DFT results

CsO4Br (F-43m), on the lattice of CsO4Cl; r2SCAN meta-GGA; lowest optical phonon at the zone centre (negative if imaginary): 35.81 cm⁻¹
Ca1 Cl2 Hg1 (R-3m); r2SCAN meta-GGA; lowest optical phonon at the zone centre (negative if imaginary): 17.01 cm⁻¹; mean electronic relative permittivity: 3.106; long-wavelength refractive index (mean over directions): 1.762; birefringence (extraordinary less ordinary index): -0.129
Al1 Ni1 P1 (P6_3/mmc); SevenNet-l3i5 (machine-learned potential); lowest optical phonon at the zone centre (negative if imaginary): -135.6 cm⁻¹
Au2 Ta3 (I4/mmm); WC; lowest optical phonon at the zone centre (negative if imaginary): 94.48 cm⁻¹
Cu2GaSi (P4/mmm); DFT (PBEsol); lowest optical phonon at the zone centre (negative if imaginary): 27.01 cm⁻¹
RbMgBiBr6 (P312); DFT-LDA (remark: doubtful: it relaxed to a cell whose proportions differ from the given one's by over 8%); lowest optical phonon at the zone centre (negative if imaginary): 13.78 cm⁻¹; mean electronic relative permittivity: 3.777; long-wavelength refractive index (mean over directions): 1.943; birefringence (extraordinary less ordinary index): -0.170
Ba1 O6 Pb1 W1 (P312), at 2 GPa; DFT (PBEsol); lowest optical phonon at the zone centre (negative if imaginary): 25.08 cm⁻¹; mean electronic relative permittivity: 5.114; long-wavelength refractive index (mean over directions): 2.261
Ba2ZnSi (Amm2); SevenNet-0 (machine-learned potential); lowest optical phonon at the zone centre (negative if imaginary): 43.44 cm⁻¹
Ge1 Sc3 Se2 (Immm); r2SCAN meta-GGA; lowest optical phonon at the zone centre (negative if imaginary): 112.4 cm⁻¹
Fr6S2IBr (P-6m2); DFT (PBEsol); lowest optical phonon at the zone centre (negative if imaginary): -26.26 cm⁻¹; mean electronic relative permittivity: 3.579; long-wavelength refractive index (mean over directions): 1.892
Al2 Cd1 O4 (P-42m); PET-OMAD-S (machine-learned potential); lowest optical phonon at the zone centre (negative if imaginary): 91.77 cm⁻¹; mean lattice thermal conductivity at 300 K: 13.91 W/(m K); lattice thermal conductivity across the c axis at 300 K: 16.66 W/(m K); lattice thermal conductivity along the c axis at 300 K: 8.411 W/(m K); mean lattice thermal conductivity at 300 K with a single isotope of each element: 14.07 W/(m K)
AlPO4 (P21), +2.4% biaxial strain in the (001) plane; DFT (PBEsol); lowest optical phonon at the zone centre (negative if imaginary): -28.47 cm⁻¹
Ag1 Ca8 Cd3 (P422); DFT (PBEsol); lowest optical phonon at the zone centre (negative if imaginary): 17.70 cm⁻¹
Cd2 Hg2 Se5 Zn1 (R3m), -1.2% biaxial strain in the (10-10) plane; PET-OMat-S (machine-learned potential); lowest optical phonon at the zone centre (negative if imaginary): 19.31 cm⁻¹
Ba2Cd2Au4ZnCu (C222); DFT (PBEsol); lowest optical phonon at the zone centre (negative if imaginary): 15.93 cm⁻¹
wurtzite BeO (P63mc), -2% biaxial strain in the (10-10) plane; r2SCAN meta-GGA; lowest optical phonon at the zone centre (negative if imaginary): 339.4 cm⁻¹; mean lattice thermal conductivity at 300 K: 411.1 W/(m K); lattice thermal conductivity across the c axis at 300 K: 406.6 W/(m K); lattice thermal conductivity along the c axis at 300 K: 420.1 W/(m K); mean lattice thermal conductivity at 300 K with a single isotope of each element: 420.5 W/(m K) [measured: unstrained BeO (P63mc): thermal conductivity = 370 W/(m K) (300 K); unstrained BeO (bromellite, P63mc): thermal conductivity = 370 W/(m K) (in the basal plane); unstrained BeO (wurtzite, P63mc): thermal conductivity = 250 W/(m K) (ceramic)]
Ca1 Mn2 P2 (P-3m1), -0.75% uniaxial strain along [0001]; DFT (PBEsol); lowest optical phonon at the zone centre (negative if imaginary): 156.7 cm⁻¹
HfW2TiO8 (Cmmm); DFT (PBEsol); lowest optical phonon at the zone centre (negative if imaginary): -201.9 cm⁻¹
As2 In6 P1 Sb3 (P3m1); r2SCAN meta-GGA; lowest optical phonon at the zone centre (negative if imaginary): 24.88 cm⁻¹; mean lattice thermal conductivity at 300 K: 9.942 W/(m K); lattice thermal conductivity across the c axis at 300 K: 10.99 W/(m K); mean lattice thermal conductivity at 300 K with a single isotope of each element: 9.977 W/(m K)
Cd3 S4 Sb2 Te2 (R-3m), on the lattice of Ca3Sb2S4Te2; r2SCAN+rVV10; lowest optical phonon at the zone centre (negative if imaginary): 20.01 cm⁻¹
Al2 In2 P3 Sb1 (R3m), -1% biaxial strain in the (11-20) plane; r2SCAN meta-GGA; lowest optical phonon at the zone centre (negative if imaginary): 43.21 cm⁻¹
Ag5 Cu1 (P-3m1); HSE06 hybrid DFT; lowest optical phonon at the zone centre (negative if imaginary): 35.23 cm⁻¹
Al1 Bi1 Cd2 O6 (R3); DFT (PBEsol); lowest optical phonon at the zone centre (negative if imaginary): 104.8 cm⁻¹
F1 Sc1 Se1 (C2/m), +2.25% biaxial strain in the (001) plane; rVV10; lowest optical phonon at the zone centre (negative if imaginary): 83.16 cm⁻¹